Calculated properties

Compound & Symmetry & System & expt. & Theory & Calculated smallest direct gap [eV] \\
\hline
hexagonal ZnS & - & biaxially strained by +1% in the (0001) plane & unstrained ZnS (2H, P63mc): band gap 3.91 eV (2 K, gap at Gamma) & hybrid DFT (HSE06) & 3.538 \\
HgCdS2 & P3m1 & - & - & HSE06@PBE & 1.146 \\
CaCd$_2$As$_2$ & P$\bar{3}$m1, no. 164 & - & - & TASK & 1.508 \\
ZnAl2S4 & Fd-3m & - & - & DFT-PBEsol & 2.401 \\
Ga$_2$AlP$_3$ & P3m1, no. 156 & - & - & GW (G0W0@PBE) & 2.670 \\
TiNiGe half-Heusler & - & P = 12 GPa & - & GW (G0W0@PBE) & 2.182 \\
K2PtBr4 & P4/mmm & +1% biaxial strain in the (001) plane & - & HSE06@PBE & 2.779 \\
CaMg2Bi2 & P-3m1 & - & - & DFT-PBE & 0.646 \\
Ba$_2$CuO$_2$Cl & R$\bar{3}$m, no. 166 & - & - & DFT-PBEsol & 2.290 \\
tetragonal CaC$_2$ & - & - & - & hybrid DFT (HSE06) & 3.665 \\
GaB$_2$N$_2$P & I$\bar{4}$m2, no. 119 & - & - & DFT (r2SCAN) & 1.197 \\
cubic BN & - & P = 8 GPa & BN (hexagonal (layered), P63/mmc): smallest direct gap 6.42 eV (film, 300 K, photocurrent excitation spectroscopy) & GW (G0W0@PBE) & 11.18 \\
LiZnN & F-43m & - & band gap 1.98 eV (photoacoustic spectroscopy) & r2SCAN+D3(BJ) & 1.137 \\
BeZnS$_2$ & R3m, no. 160 & - & - & GLLB-SC & 5.127 \\
SrGaSnH & P3m1, no. 156 & biaxially strained by -0.8% in the (0001) plane & - & HSE06@PBE & 1.382 \\
SrGaSiH & P3m1, no. 156 & - & - & HSE06@PBE & 1.706 \\